Simulation summary

ScW4B (Cmcm)
functional: DFT-r2SCAN
formation energy per atom: -0.08 eV atom⁻¹

FeScGeSe5 (P-1)
functional: r2SCAN+rVV10
formation energy per atom: -0.78 eV atom⁻¹

CuRu2OI6 (P-1)
functional: r2SCAN+rVV10
formation energy per atom: -0.25 eV atom⁻¹

ScAg3GaBi3 (P4/mmm), no spin
functional: r2SCAN+rVV10
formation energy per atom: -0.16 eV atom⁻¹

Fe2O3 (C2/m)
functional: r2SCAN+U
formation energy per atom: -1.66 eV atom⁻¹
expt.: Fe2O3 (haematite, R-3c): formation enthalpy = -824.2 kJ/mol (298.15 K)

Cu$_{3}$VS$_{3}$ (copper vanadium sulfide) (P1, No. 1)
functional: r2SCAN+rVV10
formation energy per atom: -0.54 eV atom⁻¹

La2MgPtSe5 (Pnma)
functional: r2SCAN+rVV10
formation energy per atom: -1.71 eV atom⁻¹

InWO (indium tungsten oxide) (P$\bar{3}$, No. 147)
functional: r2SCAN+rVV10
formation energy per atom: -1.01 eV atom⁻¹

Zr-W-Os compound ZrWOs (Imma, No. 74)
functional: DFT-r2SCAN
formation energy per atom: -0.33 eV atom⁻¹

gadolinium aluminum garnet (P$\bar{3}$m1, No. 164)
functional: DFT-HSE06
formation energy per atom: -3.10 eV atom⁻¹

ScGa$_{3}$O$_{3}$ (scandium gallium oxide) (C2/m, No. 12)
functional: DFT-r2SCAN
formation energy per atom: -2.09 eV atom⁻¹

Fe$_{2}$GeO$_{5}$ (Ima2, No. 46)
functional: DFT-HSE06
formation energy per atom: -1.67 eV atom⁻¹

Fe2Pd (I4/mmm)
functional: DFT-r2SCAN
formation energy per atom: -0.04 eV atom⁻¹

In2WO3 (P-1), no spin
functional: DFT-r2SCAN
formation energy per atom: -1.53 eV atom⁻¹

YPSe3 (P212121)
functional: r2SCAN+rVV10
formation energy per atom: -1.10 eV atom⁻¹

CuMn$_{3}$CrO$_{8}$ (copper manganese chromium oxide) (R3m, No. 160)
functional: r2SCAN+U
formation energy per atom: -1.79 eV atom⁻¹

RbSmGaH$_{7}$ (rubidium samarium gallium hydride) (P2$_{1}$/c, No. 14)
functional: DFT-r2SCAN
formation energy per atom: -0.32 eV atom⁻¹

Pr-Cd compound PrCd$_{3}$ (Fm$\bar{3}$m, No. 225)
functional: DFT-PBEsol
formation energy per atom: -0.34 eV atom⁻¹
expt.: formation enthalpy = -155.2 kJ/mol (298 K, solution calorimetry in liquid Sn)

Ru$_{2}$P$_{2}$S (P2$_{1}$, No. 4)
functional: r2SCAN+rVV10
formation energy per atom: -0.67 eV atom⁻¹

KMnGa3 (Pm-3m)
functional: DFT-r2SCAN
formation energy per atom: -0.05 eV atom⁻¹

Bi$_{2}$VO$_{5}$ (bismuth vanadium oxide) (Pbcn, No. 60)
functional: DFT-HSE06
formation energy per atom: -1.56 eV atom⁻¹

Mg-Ta compound MgTa (P4/nmm, No. 129)
functional: DFT-r2SCAN
formation energy per atom: 0.04 eV atom⁻¹

SrLa$_{2}$CuO$_{5}$ (strontium lanthanum copper oxide) (C2/m, No. 12)
functional: DFT-r2SCAN
formation energy per atom: -2.89 eV atom⁻¹

MgCoTe$_{3}$ (magnesium cobalt telluride) (R$\bar{3}$, No. 148)
functional: r2SCAN+rVV10
formation energy per atom: -0.32 eV atom⁻¹

Ba$_{2}$LaTc$_{2}$O$_{6}$N (I4/mmm, No. 139)
functional: DFT-r2SCAN
formation energy per atom: -2.34 eV atom⁻¹

K5SiN3 (P21/m)
functional: DFT-r2SCAN
formation energy per atom: -0.41 eV atom⁻¹

alpha-rubidium azide, spin-unpolarized
functional: DFT-r2SCAN
formation energy per atom: -0.18 eV atom⁻¹
expt.: RbN3 (I4/mcm): formation enthalpy = -0.29 kJ/mol

Y$_{2}$NiSiO$_{6}$ (Pna2$_{1}$, No. 33)
functional: r2SCAN+U
formation energy per atom: -3.17 eV atom⁻¹

FeGeS$_{2}$ (C222, No. 21)
functional: r2SCAN+rVV10
formation energy per atom: -0.40 eV atom⁻¹

BaInAlSi (barium indium aluminum silicide) (P$\bar{1}$, No. 2)
functional: DFT-r2SCAN
formation energy per atom: -0.43 eV atom⁻¹

LiAlSiO$_{4}$·H$_{2}$O (Pna2$_{1}$, No. 33)
functional: r2SCAN+rVV10
formation energy per atom: -2.46 eV atom⁻¹

sodium metaborate (R$\bar{3}$c, No. 167)
functional: DFT-r2SCAN
formation energy per atom: -2.44 eV atom⁻¹
expt.: formation enthalpy = -975.7 kJ/mol, or -2.528 eV/atom (298 K)